Computed values

crystal; space group; system; functional; remark; result; observed
V2Sn; #139; -; hybrid DFT (HSE06); -; calculated E_g 0.00 eV; -
LaMgAg2In2; #164; on the lattice of SrMgAg2In2; DFT (PBEsol); -; calculated E_g 0.00 eV; -
Ba2N2F; #15; -; PET-MAD-S 1.6 (machine-learned potential); -; incompressibility 28 GPa; -
TaNbMoNi; #216; -; hybrid DFT (HSE06); doubtful: it includes the strain energy of another functional's geometry; heat of formation -0.03 eV/atom; -
B3Al2As4Sb; #160; -; AM05; doubtful: the gap is so narrow that the bands may be inverted; directionally averaged hole effective mass (harmonic mean) 0.283 m_0; -
BaGaAlS4; #125; -; DFT (PBEsol); -; "C13 17.27 GPa; C33 98.66 GPa; C44 16.69 GPa; Poisson's ratio (Voigt–Reuss–Hill average) 0.270; aggregate compressional wave velocity V_P 4.178 km/s; transverse wave speed c_T in a polycrystalline solid 2.347 km/s"; -
In6PN4Sb; #156; -; hybrid DFT (HSE06); -; average DOS within approximately ±0.4 eV of the Fermi level 0.109 states/eV per atom; -
TiMn2; #139; -; hybrid DFT (HSE06); -; "average DOS within approximately ±0.2 eV of the Fermi level 0.252 states/eV per atom; average Fermi velocity 4.427 10⁵ m/s"; -
GeO2; I-4; -; DFT (r2SCAN); -; atomic volume 17.1 Å^3/atom; GeO2 (P42/mnm): volume 9.22 Å³/atom (diffraction)
Tl2SiSe3; P-1; -1.6% biaxial strain in the (001) plane; hybrid DFT (HSE06); -; softest optical mode frequency at q = 0 (negative if unstable) 23.21 cm^-1; -
SnHgS2; P3m1; -; PET-OMAD-S (machine-learned potential); "doubtful: it relaxed to a cell whose proportions differ from the given one's by over 8%; without LO-TO splitting"; ω_max(Γ) 341 cm^-1; -
LaY2Cd3; #164; -; DFT (r2SCAN); -; atomic volume 27.6 Å^3/atom; -
SnPtS3Se; #8; -; rVV10; doubtful; electron effective mass 0.44 m_0; -
MgScPtAu; #216; -; DFT (r2SCAN); -; "average DOS within approximately ±0.2 eV of the Fermi level 0.462 states/eV per atom; average Fermi velocity 8.430 10⁵ m/s; VRH shear modulus G 39.46 GPa; Hill-averaged Young's modulus 107.0 GPa; C11 155.2 GPa; C12 106.8 GPa"; -
NaLaSn2O6; #146; on the lattice of NaLaTi2O6; DFT (r2SCAN); without LO-TO splitting; ω_max(Γ) 881 cm^-1; -
CaLiYIn; #216; -; RPA@r2SCAN; -; heat of formation -0.30 eV/atom; -
Cu4O3; #141; -; DFT (r2SCAN); -; net magnetization 0.28 μ_B/atom; -
In3BN2P2; P-4m2; +1.5% biaxial strain in the (001) plane; DFT (PBEsol); -; softest optical mode frequency at q = 0 (negative if unstable) 68.60 cm^-1; -
LaY2TiO; P4/mmm; -; hybrid DFT (HSE06); doubtful: it includes the strain energy of another functional's geometry; heat of formation -1.00 eV/atom; -
Fr2RbK3H6; Cm; -; PET-MAD-S 1.6 (machine-learned potential); -; atomic volume 27.4 Å^3/atom; -
Al6Si5; #167; -; r2SCAN+D3(BJ)-ATM; -; heat of formation 0.15 eV/atom; -
BeMgZn2Te4; P-42m; -; r2SCAN+SOC; -; heat of formation -0.62 eV/atom; -
Ag5In; #187; -; DFT-LDA; -; atomic volume 17.1 Å^3/atom; -
PdCuS2; #53; on the lattice of PtCuS2; hybrid DFT (HSE06); -; calculated E_g 0.00 eV; -